First-principles data

## BiTlF4 (space group P4/mmm)
r²SCAN+rVV10 results
average volume per atom: 17.3 Å^3/atom

## LiTl2ScCl6 (space group Fm-3m)
r²SCAN+rVV10 results
average volume per atom: 24.4 Å^3/atom

## InScLi2 (space group Fm-3m)
DFT-PBE results
average volume per atom: 18.2 Å^3/atom

## PaK2SbO6 (space group Fm-3m)
r²SCAN+rVV10 results
average volume per atom: 14.3 Å^3/atom

## wurtzite LiBr (space group P63mc)
r²SCAN+rVV10 results
average volume per atom: 24.5 Å^3/atom
observed: LiBr (Fm-3m): volume 20.81 Å³/atom (diffraction)

## BiTeI (space group P-3m1)
optB86b-vdW results
average volume per atom: 38.2 Å^3/atom

## Ga3Li2 (space group R-3m)
DFT (r2SCAN) results
average volume per atom: 16.0 Å^3/atom

## GaF2 (space group Cmc21)
DFT (r2SCAN) results
average volume per atom: 13.7 Å^3/atom

## Be2PdRu2 (space group I4/mmm)
DFT (r2SCAN) results
average volume per atom: 11.4 Å^3/atom

## Mg7Sc (space group Im-3m)
DFT (r2SCAN) results
average volume per atom: 22.7 Å^3/atom

## NaMn2SbS (space group P4mm)
DFT (r2SCAN) results
average volume per atom: 25.1 Å^3/atom

## Bi2MgCa (space group P4/nmm)
DFT (r2SCAN) results
average volume per atom: 30.0 Å^3/atom

## Na2O (space group P63mc)
DFT (r2SCAN) results
average volume per atom: 13.8 Å^3/atom
observed: Na2O (Fm-3m): volume 14.25 Å³/atom (diffraction)

## LuAsO4 (space group I41/a)
PBE0 results
average volume per atom: 11.2 Å^3/atom
observed: LuAsO4 (I41/amd): volume 12.53 Å³/atom (diffraction)

## Pd2KSe3 (space group R-3m)
r²SCAN+rVV10 results
average volume per atom: 24.6 Å^3/atom

## SbO2 (space group Pnna)
r²SCAN+rVV10 results
average volume per atom: 13.0 Å^3/atom
observed: volume 12.77 Å³/atom (diffraction)